Computed values

At the rev-vdW-DF2 level, gallium(III) antimonide (+1.5% uniaxial strain along [111]) shows a theoretical band gap of 0.00 eV. Experiment gives unstrained GaSb (zincblende, F-43m) a band gap of 0.7 eV (300 K).
At the PBE+D3(BJ) level, MoWO2S2 (space group P-6m2) (+2% biaxial strain in the (0001) plane) shows an average volume per atom of 14.8 Å³ per atom.
At the PBE0@PBE level, the gallium aluminum nitride GaAl2N3 (space group P3m1) (+1% biaxial strain in the (0001) plane) shows a theoretical direct band gap of 4.700 eV. As measured, GaAl2N3 (alloy, P63mc) has a band gap of 4.87 eV (film, optical transmittance and reflectance).
At the PET-OMat-S+D3(BJ) (machine-learned potential) level, cubic strontium difluoride (space group Fm-3m) (-0.75% biaxial strain in the (001) plane) shows an E_strain of 0.753 meV per atom and a mean in-plane stress (negative in compression) of -0.996 GPa.
At the DFT-LDA level, TiVFe2 intermetallic (space group P4/mmm) (+2.4% uniaxial strain along [001]) shows a density of states within about 0.2 eV of the Fermi energy of 1.074 states/eV per atom, a Fermi velocity averaged over the Fermi surface of 2.197 10⁵ m/s, a spin polarisation of the electronic states near the Fermi level of 35.07 % and a maximum site-projected spin moment of 0.348 Bohr magnetons.
At the WC level, the zinc nickel boride ZnNiB (space group Pmn21) shows an E_f of 0.01 eV/atom.
According to r2SCAN+rVV10, an ultrathin sheet of molybdenum(IV) sulfide (+0.5% biaxial strain in its plane) has a vacuum work function of 5.96 eV.
According to DFT (PBE), GaInPAs (space group P3m1) (+3% biaxial strain in the (0001) plane) has a unit-cell edge length a of 4.248 angstrom, a unit-cell parameter c of 13.48 angstrom, a calculated density of 4.579 g/cm³, an average distance from each atom to its closest neighbor of 2.519 angstrom, a shortest center-to-vertex distance in the In coordination polyhedron of 2.580 angstrom and a distance from indium to the furthest atom in its first coordination sphere of 2.685 angstrom.